Calculated properties

Mn4InAlB4 [Cmmm]; PBEsol (remark: doubtful: it relaxed to a cell whose proportions differ from the given one's by over 8%); volume per atom: 9.6 Å³/atom
ZnAl2 [P-3m1]; r2SCAN (remark: doubtful: the k-mesh, or the interpolation on it, may be too coarse); volume per atom: 15.5 Å³/atom
hexagonal NbTa2N3 [P-6m2, no. 187]; PET-OMAD-S (machine-learned potential); volume per atom: 10.6 Å³/atom
Sn2ZnO3 [Cmm2]; SevenNet-l3i5+D3(BJ) (machine-learned potential); volume per atom: 17.2 Å³/atom
Ag3As [P63cm], +4.5% biaxial strain in the (0001) plane; PBEsol; volume per atom: 18.6 Å³/atom
monoclinic Hf3S4Se2 [Cm, no. 8], -0.5% biaxial strain in the (010) plane; PBE+D3(BJ); volume per atom: 22.3 Å³/atom
cubic GaP; PET-OMat-S (machine-learned potential); volume per atom: 20.9 Å³/atom [measured: volume 20.24 Å³/atom (diffraction)]
trigonal GeZr2O6 [P-3m1, no. 164]; MACE-MPA-0 (machine-learned potential); volume per atom: 10.7 Å³/atom
spinel V3O4, +1.2% biaxial strain in the (001) plane; MACE-MPA-0 (machine-learned potential); volume per atom: 11.6 Å³/atom
ZnMn3O7 [R-3], -1% biaxial strain in the (0001) plane; PBEsol; volume per atom: 10.5 Å³/atom
LuGa2AlO6 [Cm], +3% biaxial strain in the (001) plane; PBE; volume per atom: 12.2 Å³/atom
rock-salt SrTe, +1% uniaxial strain along [111]; r2SCAN; volume per atom: 37.8 Å³/atom